1. CsGaS2-mC16: r2SCAN net moment 0.00 μB per atom
2. AgGaSSe (#9): HSE06 computed band gap 1.80 eV [experimental value: AgGaSSe (alloy, I-42d): band gap 2.33 eV (nanostructure, UV-vis absorption edge extrapolation)]
3. β-As2Te3 (0001) surface: r2SCAN+D4 surface energy 0.15 J/m²
4. Ca2Pt3Si5 (#72): r2SCAN density 7.79 g/cm³, energy above competing phases -30 meV/atom, cohesive energy 5.33 eV/atom, states at Fermi level 0.27 per eV per atom
5. Er3Fe4Ge4 (#71): r2SCAN energy of formation -0.53 eV per atom
6. GaO3Si (#1), temperature: 300: r2SCAN lattice thermal conductivity along c at 300 K by the Boltzmann equation in r2SCAN 0.97 W/(m K)
7. Ba2GeP2 (#14): strained cells' stresses (r2SCAN+rVV10) longitudinal modulus, as AMSET was given it 76 GPa
8. HgIn4P4S (#160): r2SCAN+rVV10 with independent particles and HSE06's gap, at long wavelengths long-wave birefringence by independent particles 0.052, long-wave refractive index by independent particles 2.98
9. O4SnZr (#13): BSE on r2SCAN linear dichroism of the O K edge 1.35 Mb, depth of the O K edge's first peak under the conduction band by the Bethe-Salpeter equation 0.5 eV
10. BrI2Mg6N3 (#164): r2SCAN shear modulus 47 GPa, Young's modulus 116 GPa
11. CoLaN3 (#12): r2SCAN bulk modulus 81 GPa
12. CrHf4N5 (#166): r2SCAN energy of formation -1.65 eV per atom
13. FeTiSbO6 (P42nm), (110) surface: r2SCAN+U+rVV10 ionization potential 7.65 eV
14. Ca2HfN2 (#164): r2SCAN+rVV10 density 5.66 g/cm³, energy above competing phases 85 meV/atom, cohesive energy 5.57 eV/atom, states at Fermi level 0.34 per eV per atom
15. Ca2O3Zn (#36): r2SCAN volume 14.7 Å³ per atom
16. CdBeTe2 (I-42d), temperature: 300: r2SCAN lattice thermal conductivity in its best direction at 300 K by the Boltzmann equation in r2SCAN 6.74 W/(m K), mean lattice thermal conductivity with one isotope of each element at 300 K by the Boltzmann equation in r2SCAN 6.62 W/(m K), share of the heat-carrying phonons' scattering that is by four-phonon collisions at 300 K by the Boltzmann equation in r2SCAN 11.9 %, free path beyond which half of the heat is carried at 300 K by the Boltzmann equation in r2SCAN 153.2 nm, lattice thermal conductivity along a at 300 K by the Boltzmann equation in r2SCAN 6.74 W/(m K), lattice thermal conductivity along b at 300 K by the Boltzmann equation in r2SCAN 6.74 W/(m K)
17. AlHf2Nb (#63): OFR2 net moment 0.00 μB per atom
18. RbPO3 (Pna21): HSE06+D3 computed least direct gap 7.00 eV, density 3.16 g/cm³
19. MnSnTe4Tl2 (#121): r2SCAN+rVV10 (remark: without LO-TO splitting) top optical phonon 203 cm⁻¹
20. Ge2Zr (#63), gap: HSE06: r2SCAN, with independent particles thickness for an optical density of 3 at 193 nm 38 nm, film's refractive index n at 193 nm 1.34, film's extinction coefficient k at 193 nm 2.87
21. Ho3Tl4 (#148): isotropic Eliashberg theory in r2SCAN superconducting temperature by isotropic Eliashberg theory in r2SCAN 2.9 K
22. AsMgPSn (100) surface (#24): r2SCAN surface energy 0.79 J/m²
23. ordered InAs0.25P0.75 (#38): r2SCANh electronic permittivity 9.62, lowest optical vibration at Γ 50 cm⁻¹, highest vibration at Γ, with the longitudinal shift 339 cm⁻¹
24. ZnNiF5 (C2/c): r2SCAN+U highest vibration at Γ, without the longitudinal shift 644 cm⁻¹, share of the strongest infrared line in the strength of all 32 %, strength of the strongest infrared line 581 km/mol per formula unit, strength per volume of all the infrared lines 22.07 km/mol per Å³, frequency of the strongest infrared line 630 cm⁻¹